PBEsol run on monoclinic CuTl2AsO4 in P2_1, silicon incorporated on the arsenic sublattice, substitution level 1/4 finished: net spin moment of the cell = 1 μB, largest spin moment on one atom = 0.351 μB
r²SCAN run on monoclinic ordered Ba0.5Sr0.25Ca0.25S in P2/m, phosphorus incorporated on the sulfur sublattice (next to 3 Ba, 1 Ca and 2 Sr), substitution level 1/16 finished: lattice constant a = 7.546 Å, lattice constant b = 4.368 Å, lattice constant c = 7.546 Å, mean distance from the doped site to its 6 nearest neighbours = 3.131 Å, change in volume per atom = 0.625 %
r2SCAN+rVV10 run on Co3Ag in P-6m2, Zn substituting for Ag, 1 in 9 (remark: doubtful: it includes the strain energy of another functional's geometry) finished: substitution energy = -1.08 eV
r²SCAN run on tetragonal Ta3Ge2 in P4/mbm, neutral tantalum vacancy defect (6-fold site), 30 atoms per supercell finished: mean outward shift of the defect site's first shell of neighbours = -0.182 Å, largest shift of a host atom = 0.266 Å
SevenNet-l3i5 (machine-learned potential) run on HfO2 in Pbcn finished: energy of formation = -3.54 eV/atom; vs measured: HfO2 (phase not stated): formation enthalpy = -271.1 kcal/mol (298 K)
HSE06 run on 2H-GaSb finished: lattice constant a = 4.326 Å, lattice constant c = 7.129 Å, density = 5.505 g/cm³, mean distance to the nearest neighbour = 2.654 Å, mean distance from Sb to its 4 nearest neighbours = 2.657 Å; vs measured: GaSb (F-43m): density = 5.6137 g/cm³ (single crystal, 298 K)
LDA run on tetragonal YC2 in I4/mmm, Ta substituting for Y, 1 in 8 finished: density of states within about 0.4 eV of the Fermi level = 0.251 states/eV per atom
r²SCAN run on tetragonal ordered PbSe0.75Te0.25 in P4/mmm finished: lattice constant a = 4.442 Å, lattice constant c = 12.54 Å
rev-vdW-DF2 run on monoclinic ordered Sb8Te0.5Se2.5 in P2/m finished: volume = 29.7 Å³/atom
HSEsol run on tetragonal ordered Hf0.8Zr0.2C(110) slab in I4/m, 10.3 Å thick (remark: doubtful: it includes the strain energy of another functional's geometry) finished: surface energy = 3.02 J/m2
BEEF-vdW run on monoclinic ZnLa2Si in P2_1/m finished: density of states within about 0.4 eV of the Fermi level = 1.018 states/eV per atom
r²SCAN run on monoclinic YLa2Mg in C2/m, tin incorporated on the magnesium sublattice, substitution level 1/8 finished: density of states within about 0.4 eV of the Fermi level = 1.155 states/eV per atom
rev-vdW-DF2 run on hexagonal Ta3MgB8 in P6/mmm finished: density of states within about 0.4 eV of the Fermi level = 0.239 states/eV per atom
BEEF-vdW run on Y2Pt3ZnGa4 in P-4m2, neutral Zn-on-Y antisite, 30-atom cell, from the pure elements (remark: doubtful: it includes the strain energy of another functional's geometry) finished: defect formation energy = 3.01 eV
PBEsol run on Sc5HfZn6 in Cmmm finished: energy of formation = -0.35 eV/atom
PBEsol run on trigonal Ga2TaTi3C2 in P3m1, nitrogen incorporated on the carbon sublattice (next to 6 Ti), substitution level 1/8 finished: density of states within about 0.4 eV of the Fermi level = 0.332 states/eV per atom
r²SCAN run on Sn2TiS6, scandium incorporated on the titanium sublattice in a sheet, substitution level 1/4 finished: lattice constant a = 6.277 Å, height between the outermost atoms = 2.955 Å, mean distance from the doped site to its 6 nearest neighbours = 2.602 Å, change in area per atom = 0.416 %
r²SCAN run on Fe5Si in P4/mmm, (110) surface, 7.9 Å film finished: net moment = 2.13 μB/atom
HSE06 run on orthorhombic AlLa in Cmcm finished: energy of formation = -0.50 eV/atom
PBEsol run on monoclinic BaSF(100) slab in C2/m, 11.7 Å thick finished: electron affinity = 1.22 eV
HSE06 run on monoclinic WZnCd2O6(010) slab in P2_1/c, 5.5 Å thick finished: computed band gap = 3.70 eV
r²SCAN run on tetragonal In7Sr2Ge in P-4m2, neutral indium vacancy defect (site 3 of 5), 30 atoms per supercell finished: mean outward shift of the defect site's first shell of neighbours = -0.601 Å, largest shift of a host atom = 0.613 Å
HSE06 run on monoclinic HgCu2GeSSe3 in Cm, zinc incorporated on the copper sublattice, substitution level 1/8 (remark: doubtful: it includes the strain energy of another functional's geometry) finished: substitution energy = 0.15 eV
r2SCAN+D3(BJ) run on monoclinic Pt3Zr2Se10 in C2/m (remark: doubtful) finished: mean electron mass = 0.69 m_e
rev-vdW-DF2 run on orthorhombic B3P2N in Cmcm (remark: doubtful: the cell and its end members may not have kept one structure) finished: energy of mixing from BN and BP in the P63/mmc structure = 131.8 meV/atom
r²SCAN run on Ti6GaSn2 in P31m, neutral Ga-on-Sn antisite, 27-atom cell finished: density of states within about 0.4 eV of the Fermi level = 0.912 states/eV per atom
HSE06 run on lanarkite-type MoPb2O5, fluorine incorporated on the oxygen sublattice (site 3 of 4), substitution level 1/20 finished: computed widest gap near the Fermi level = 2.239 eV, computed gap between filled and empty levels = 2.239 eV, net spin moment of the cell = 1 μB; vs measured: undoped MoPb2O5 (C2/m): band gap = 4.25 eV (single crystal, optical absorption edge)
PBEsol run on orthorhombic V3C in Pmmn, neutral carbon vacancy defect, 32-atom supercell, C-rich conditions finished: defect formation energy = 2.10 eV
MACE-MPA-0 (machine-learned potential) run on HfZrMoRh in P4mm, Ag substituting for Rh, 1 in 8 finished: substitution energy = 1.62 eV
v2-sregTM run on orthorhombic RhMgSi2(010) slab in Cmcm, 17.9 Å thick finished: work function = 3.62 eV
PBEsol run on CaB2SnO6 in R-3 finished: static permittivity = 9.2
AM05 run on trigonal Mo2FeCsO8 in P-3, neutral oxygen vacancy defect (4-fold site), 36 atoms per supercell (remark: not the ground state; doubtful) finished: net spin moment of the cell = 15 μB